Computed values

Compound & Space group & System & Functional & Remark & Result & experiment \\
\hline
PdFrS2 & Cmcm, No. 63 & - & HSE06 & - & calculated E_gap 0.0 eV & - \\
ZnMoO4 & P21/c & -0.5% biaxial strain in the (001) plane & PBEsol & - & mean long-wavelength refractive index 1.557 & - \\
BeLi2Si & F-43m, No. 216 & - & PBEsol & doubtful: two programs disagree under PBEsol & directionally averaged lattice thermal conductivity κL at 300 K 9.852 W/(m·K); direction-averaged lattice contribution to the thermal conductivity at 300 K with every element isotopically pure 10.25 W/(m·K) & - \\
CdGa2Se4 & P-42m & - & HSE06 & - & calculated lowest direct bandgap 1.999 eV & CdGa2Se4 (I-4): smallest direct gap = 2.41 eV (direct, optical absorption) \\
Ir2FeTa & I-4m2, No. 119 & - & r2SCAN & not the ground state & density ρ 17.67 g/cm3; average nearest-neighbor distance 2.687 angstrom; length of lattice vector a 3.800 angstrom; unit-cell parameter c 8.086 angstrom; average distance from the Ta site to its 12 nearest neighbors 2.745 angstrom & - \\
AuCoP & F-43m & - & RPA@PBEsol & doubtful: it includes the strain energy of another functional's geometry & E_form 0.2 eV per atom & - \\
NbNi2Ga & P4/mmm & - & LDA & - & calculated E_gap 0.0 eV & NbNi2Ga (Fm-3m): band gap = 0 eV (a metal, no gap) \\
Al2CuNaO4 & R-3m, No. 166 & (2,2) superlattice & r2SCAN & - & cell volume per atom 9 Å^3/atom & - \\